We ran PBE+U on EuGe$_{4}$Si$_{2}$ [Cmcm] and found that its energy of formation is -0.1 eV per atom. When RuIrCo$_{2}$ [P4/mmm] is calculated with PET-OMat-S (machine-learned potential), the bulk modulus is 224 GPa. We ran DFT-PBEsol on CrMn$_{5}$GaGe [Amm2] (remark: doubtful) and found that its energy of formation is -0.1 eV per atom. When BaZnOSe [Pm] (-3% equibiaxial strain in (001)) is calculated with PET-MAD-S 1.6 (machine-learned potential), the volume is 22 Å³ per atom. We ran DFT (r2SCAN) on BiCoO$_{3}$ [R3c] (+2% equibiaxial strain in (0001)) and found that its calculated band gap is 0.5 eV. In experiments on unstrained BiCoO3 (tetragonal perovskite, P4mm), the band gap is 1.7 eV (powder, soft X-ray emission and absorption). When AlB2-type YB$_{2}$ [P6/mmm] (-3% [11-20] uniaxial strain) is calculated with PET-MAD-S 1.6 (machine-learned potential) (remark: without LO-TO splitting), the top optical phonon is 652 cm⁻¹. When cubic Ni$_{4}$N is calculated with vdW-DF-C09, the density of states within about 0.2 eV of the Fermi level is 1.586 states/eV per atom, the spin polarisation near the Fermi level is -43.77 % and the largest spin moment on one atom is 0.617 μB. We ran TPSS on MoSnS$_{3}$Se [P3m1] (at the lattice parameters of MoReS$_{3}$Se) and found that its density of states within about 0.4 eV of the Fermi level is 0.272 states/eV per atom. When MnMoSi$_{2}$ [P2$_{1}$] is calculated with DFT-PBE, the volume is 13 Å³ per atom. We ran AM05 on hcp Co [P6$_{3}$/mmc] (remark: doubtful) and found that its mean Fermi velocity is 3.468 10⁵ m/s. When MgPdTe4 [P21/c] is calculated with SevenNet-0 (machine-learned potential), the lowest optical phonon at the zone centre (negative if imaginary) is 22.04 cm⁻¹. When LaH$_{2}$F [P6/mmm] (-2% [11-20] uniaxial strain) is calculated with DFT-PBEsol, the lattice constant a is 4.142 Å, the lattice constant c is 4.616 Å, the density is 3.924 g/cm³, the mean distance to the nearest neighbour is 2.326 Å, the shortest distance from F to its first shell of neighbours is 2.308 Å and the longest distance from F to its first shell of neighbours is 2.308 Å. We ran DFT-PBE on Ta$_{6}$Cr$_{3}$Fe$_{3}$C$_{2}$ [Imm2] and found that its lattice constant a is 8.056 Å, its lattice constant b is 8.089 Å and its lattice constant c is 11.44 Å. When Mg$_{3}$CTe [Pm-3m] is calculated with DFT-PBEsol (remark: doubtful), the mean electronic relative permittivity is 12.06. When CdZnS$_{2}$ [Cm] (+1% [001] uniaxial strain) is calculated with DFT (LDA), the calculated smallest direct gap is 1.528 eV. We ran PET-OMat-S (machine-learned potential) on Ti$_{2}$Ni$_{2}$GeSi [P2$_{1}$/m] (+0.5% equibiaxial strain in (010)) and found that its energy relative to the unstrained cell is 0.432 meV/atom and its mean in-plane stress, positive in tension is 1.034 GPa.